Q: What does DFT (PBEsol) give for tetragonal Cu6TaNbTe8 (space group P-42m) (biaxial ε∥ = +0.8%, (110) plane)?
A: The cell parameter a is 5.869 angstrom, the cell length c is 11.81 angstrom, the density is 6.842 g/cm³, the nearest-neighbor distance averaged over all atoms is 2.587 angstrom, the shortest center-to-vertex distance in the Nb coordination polyhedron is 2.642 angstrom and the maximum distance from Nb to its first-shell neighbors is 2.958 angstrom.

Q: What does DFT (PBEsol) give for trigonal CsVMo2O8 (space group P-3m1) (pressurized to 8 GPa)?
A: The cell parameter a is 5.539 angstrom, the cell length c is 7.010 angstrom, the density is 4.491 g/cm³, the nearest-neighbor distance averaged over all atoms is 1.860 angstrom, the shortest center-to-vertex distance in the Cs coordination polyhedron is 2.853 angstrom and the maximum distance from Cs to its first-shell neighbors is 3.198 angstrom.
Experiment gives CsVMo2O8 (P-3m1) at ambient pressure a = 5.662, c = 7.976 Å (diffraction).

Task: estimate the DFT (PBEsol) result for anti-CdCl2-type Cs2O (space group R-3m) (biaxial ε∥ = -0.75%, (0001) plane).
Answer: cell parameter a 4.094 angstrom, cell length c 20.76 angstrom, density 4.658 g/cm³, nearest-neighbor distance averaged over all atoms 2.813 angstrom, shortest center-to-vertex distance in the Cs coordination polyhedron 2.813 angstrom and maximum distance from Cs to its first-shell neighbors 2.813 angstrom
In experiments on unstrained Cs2O (R-3m), the density is 4.65 g/cm³. In experiments on unstrained Cs2O (anti-CdCl2 type, R-3m), a = 4.269 Å.

Q: What does DFT (r2SCAN) give for trigonal MoSiC2 (space group P3m1) (biaxial ε∥ = -0.75%, (0001) plane)?
A: The cell parameter a is 3.094 angstrom, the cell length c is 11.04 angstrom, the density is 5.374 g/cm³, the nearest-neighbor distance averaged over all atoms is 1.928 angstrom, the shortest center-to-vertex distance in the Mo coordination polyhedron is 1.990 angstrom and the maximum distance from Mo to its first-shell neighbors is 2.127 angstrom.